First-principles data

1. Ge3Sn [P21/m], +0.8% biaxial strain in the (001) plane: DFT-r2SCAN lattice parameter along the a axis 6.933 Å, unit cell dimension b 4.167 Å, c-axis lattice parameter 7.225 Å, density ρ 5.355 g/cm³, mean nearest-neighbour distance 2.536 Å, shortest Sn–X distance (X in the first shell) 2.591 Å
2. Pd3Fe2Ge4O14 [P321]: PBE+U lattice parameter along the a axis 8.204 Å, c-axis lattice parameter 4.870 Å
3. ordered NiGe0.25Si0.75 [R3], -0.5% (11-20) biaxial strain: DFT-PBEsol lattice parameter along the a axis 6.345 Å, c-axis lattice parameter 7.857 Å, density ρ 7.086 g/cm³, mean nearest-neighbour distance 2.357 Å, shortest Si–X distance (X in the first shell) 2.333 Å, longest Si bond length in the first coordination shell 2.814 Å
4. F1 Mg2 Sc1 Se3 [P-6m2], -3% (0001) biaxial strain: DFT-PBEsol lattice parameter along the a axis 3.675 Å, c-axis lattice parameter 10.37 Å, density ρ 4.784 g/cm³, mean nearest-neighbour distance 2.508 Å, shortest Sc–X distance (X in the first shell) 2.122 Å, longest Sc bond length in the first coordination shell 2.122 Å
5. Ag2I3 (silver iodide) [R-3c]: DFT-PBE lattice parameter along the a axis 7.485 Å, c-axis lattice parameter 20.36 Å, density ρ 6.016 g/cm³, mean nearest-neighbour distance 2.982 Å, shortest Ag–X distance (X in the first shell) 2.982 Å, longest Ag bond length in the first coordination shell 3.020 Å
6. CeLaRu4 [F-43m]: DFT-PBEsol lattice parameter along the a axis 7.524 Å, density ρ 10.65 g/cm³, mean nearest-neighbour distance 2.810 Å, shortest Ru–X distance (X in the first shell) 2.655 Å, longest Ru bond length in the first coordination shell 2.665 Å
7. Ge2Sn3Si3 [R3m], at 2 GPa: DFT-PBEsol lattice parameter along the a axis 4.145 Å, c-axis lattice parameter 40.58 Å, density ρ 4.831 g/cm³, mean nearest-neighbour distance 2.490 Å, shortest Sn–X distance (X in the first shell) 2.552 Å, longest Sn bond length in the first coordination shell 2.628 Å
8. Ba1 O2 S1 Ti1 [Pmm2], -0.8% (010) biaxial strain: DFT-PBEsol lattice parameter along the a axis 3.678 Å, unit cell dimension b 4.782 Å, c-axis lattice parameter 4.848 Å, density ρ 4.854 g/cm³, mean nearest-neighbour distance 2.160 Å, shortest Ba–X distance (X in the first shell) 2.989 Å
9. InCu3O2 (indium copper oxide) [Pmma], under 8 GPa: DFT-r2SCAN lattice parameter along the a axis 7.643 Å, unit cell dimension b 5.655 Å, c-axis lattice parameter 3.619 Å, density ρ 7.166 g/cm³, mean nearest-neighbour distance 1.930 Å, shortest In–X distance (X in the first shell) 2.288 Å
10. As2 Ga1 P1 Sc2 [P-6m2]: DFT-PBEsol lattice parameter along the a axis 4.291 Å, c-axis lattice parameter 9.260 Å, density ρ 3.828 g/cm³, mean nearest-neighbour distance 2.529 Å
11. ZrTa2W3C6 (zirconium tantalum tungsten carbide) [Cm], -0.8% strain applied along the [010] axis: DFT-PBE lattice parameter along the a axis 16.44 Å, unit cell dimension b 3.121 Å, c-axis lattice parameter 5.489 Å, density ρ 13.43 g/cm³, mean nearest-neighbour distance 2.169 Å, shortest C–X distance (X in the first shell) 2.097 Å
12. VO2(B) [C2/m], +0.8% biaxial strain in the (001) plane: DFT-PBE lattice parameter along the a axis 12.09 Å, unit cell dimension b 3.743 Å, c-axis lattice parameter 6.389 Å, density ρ 3.987 g/cm³, mean nearest-neighbour distance 1.817 Å, shortest O–X distance (X in the first shell) 1.702 Å; vs observed: VO2 (C2/m): a = 12.03, b = 3.69, c = 6.42 Å (powder, on the paper's own axes); unstrained VO2 (VO2(B), C2/m): density = 4.05 g/cm³
13. Co2SiO4 [Fd-3m]: DFT-PBE lattice parameter along the a axis 8.164 Å, density ρ 5.125 g/cm³, mean nearest-neighbour distance 1.788 Å; vs observed: a = 8.14 Å (spinel, high-pressure form), density = 5.17 g/cm³ (spinel)
14. MoReTe4 (molybdenum rhenium telluride) [P-3m1]: PBE+D3(BJ) lattice parameter along the a axis 3.528 Å, c-axis lattice parameter 26.76 Å, density ρ 9.124 g/cm³, mean nearest-neighbour distance 2.699 Å
15. Co3NiSi8 (cobalt nickel silicide) [C2/m], -1.5% (100) biaxial strain: DFT-PBEsol lattice parameter along the a axis 12.63 Å, unit cell dimension b 3.707 Å, c-axis lattice parameter 6.420 Å, density ρ 5.160 g/cm³, mean nearest-neighbour distance 2.278 Å, shortest Co–X distance (X in the first shell) 2.269 Å
16. TiSiC2 [P3m1]: DFT-PBE lattice parameter along the a axis 3.201 Å, c-axis lattice parameter 10.65 Å, density ρ 3.513 g/cm³, mean nearest-neighbour distance 1.947 Å, shortest Si–X distance (X in the first shell) 1.899 Å, longest Si bond length in the first coordination shell 1.943 Å
17. ordered Cd0.8Zn0.2Te [Imm2], -1% (001) biaxial strain: DFT-r2SCAN lattice parameter along the a axis 4.519 Å, unit cell dimension b 22.66 Å, c-axis lattice parameter 6.556 Å, density ρ 5.704 g/cm³, mean nearest-neighbour distance 2.757 Å, shortest Te–X distance (X in the first shell) 2.647 Å
18. Sr3MgNb2O9 (strontium magnesium niobium oxide) [P-3m1], +0.5% strain applied along the [11-20] axis: DFT-PBE lattice parameter along the a axis 5.706 Å, c-axis lattice parameter 6.996 Å, density ρ 5.177 g/cm³, mean nearest-neighbour distance 2.143 Å, shortest Sr–X distance (X in the first shell) 2.825 Å, longest Sr bond length in the first coordination shell 2.899 Å; vs observed: unstrained Sr3MgNb2O9 (hexagonal perovskite, P-3m1): a = 5.638, c = 6.92 Å (ceramic, 298 K), density = 5.378 g/cm³ (ceramic, X-ray density)
19. Sc2InGaN4 [Pmm2], -0.5% biaxial strain in the (001) plane: DFT-PBE lattice parameter along the a axis 3.191 Å, unit cell dimension b 4.532 Å, c-axis lattice parameter 6.338 Å, density ρ 5.987 g/cm³, mean nearest-neighbour distance 2.210 Å, shortest Ga–X distance (X in the first shell) 2.181 Å
20. ordered In0.5Al0.5N [Pmc21], +2.4% (001) biaxial strain: DFT-PBE lattice parameter along the a axis 3.401 Å, unit cell dimension b 5.956 Å, c-axis lattice parameter 5.347 Å, density ρ 5.207 g/cm³, mean nearest-neighbour distance 1.991 Å, shortest Al–X distance (X in the first shell) 1.904 Å
21. HfZr2NbO8 (hafnium zirconium niobium oxide) [P-4m2], +0.75% (001) biaxial strain: DFT-PBE lattice parameter along the a axis 3.627 Å, c-axis lattice parameter 10.39 Å, density ρ 7.067 g/cm³, mean nearest-neighbour distance 2.073 Å, shortest Zr–X distance (X in the first shell) 2.082 Å, longest Zr bond length in the first coordination shell 2.083 Å
22. Co2Cr3NiO8 (cobalt chromium nickel oxide) [R-3m]: PBE+U lattice parameter along the a axis 5.970 Å, c-axis lattice parameter 14.47 Å
23. ordered Hg0.25Zn0.75S [P3m1], -1.5% (0001) biaxial strain: DFT-PBE lattice parameter along the a axis 3.869 Å, c-axis lattice parameter 13.15 Å, density ρ 5.114 g/cm³, mean nearest-neighbour distance 2.374 Å, shortest Hg–X distance (X in the first shell) 2.534 Å, longest Hg bond length in the first coordination shell 2.538 Å
24. Bi1 Li2 S4 Sb1 [Pmma], under 1 GPa: DFT-PBE lattice parameter along the a axis 5.556 Å, unit cell dimension b 5.354 Å, c-axis lattice parameter 11.14 Å, density ρ 4.738 g/cm³, mean nearest-neighbour distance 2.677 Å, shortest Bi–X distance (X in the first shell) 2.677 Å
25. calcite-type VBO3 [R-3c], -2.4% (0001) biaxial strain: DFT-PBEsol lattice parameter along the a axis 4.487 Å, c-axis lattice parameter 14.80 Å, density ρ 4.237 g/cm³, mean nearest-neighbour distance 1.498 Å, shortest O–X distance (X in the first shell) 1.375 Å, longest O bond length in the first coordination shell 1.375 Å; vs observed: unstrained VBO3 (R-3c): a = 4.573, c = 14.32 Å (diffraction)
26. 4H-SiC, -1.6% (0001) biaxial strain: DFT-PBEsol lattice parameter along the a axis 3.030 Å, c-axis lattice parameter 10.12 Å, density ρ 3.310 g/cm³, mean nearest-neighbour distance 1.863 Å, shortest Si–X distance (X in the first shell) 1.862 Å, longest Si bond length in the first coordination shell 1.891 Å; vs observed: unstrained SiC (4H, P63mc): a = 3.08 Å (may contain about 1 at% Al, X-ray diffraction), density = 3.22 g/cm³ (298 K, from lattice parameters)
27. MgCdCo4O6 (magnesium cadmium cobalt oxide) [P3m1], +1.5% (0001) biaxial strain: DFT-PBE lattice parameter along the a axis 3.342 Å, c-axis lattice parameter 15.93 Å, density ρ 5.048 g/cm³, mean nearest-neighbour distance 1.990 Å, shortest Cd–X distance (X in the first shell) 2.195 Å, longest Cd bond length in the first coordination shell 2.263 Å
28. Sc3NiSi3 (scandium nickel silicide) [C2/m], -3% (001) biaxial strain: DFT-PBEsol lattice parameter along the a axis 9.437 Å, unit cell dimension b 3.826 Å, c-axis lattice parameter 12.88 Å, density ρ 4.201 g/cm³, mean nearest-neighbour distance 2.470 Å, shortest Ni–X distance (X in the first shell) 2.243 Å
29. Mg2NdNi9 intermetallic [R-3m]: DFT-PBE lattice parameter along the a axis 4.878 Å, c-axis lattice parameter 23.63 Å; vs observed: a = 4.896, c = 23.842 Å
30. Cr3O4 [Fd-3m], at 8 GPa: DFT-PBEsol lattice parameter along the a axis 8.200 Å, density ρ 5.300 g/cm³, mean nearest-neighbour distance 1.945 Å
31. Al1 Ga1 In2 S1 Se3 [P3m1], +1.6% strain applied along the [1-100] axis: PBE+D3(BJ) lattice parameter along the a axis 3.876 Å, c-axis lattice parameter 16.30 Å, density ρ 4.708 g/cm³, mean nearest-neighbour distance 2.537 Å, shortest Se–X distance (X in the first shell) 2.482 Å, longest Se bond length in the first coordination shell 2.629 Å
32. TaNb2WO8 (tantalum niobium tungsten oxide) [P-1]: DFT-r2SCAN lattice parameter along the a axis 4.952 Å, unit cell dimension b 5.655 Å, c-axis lattice parameter 5.703 Å, density ρ 8.115 g/cm³, mean nearest-neighbour distance 1.994 Å, shortest O–X distance (X in the first shell) 1.962 Å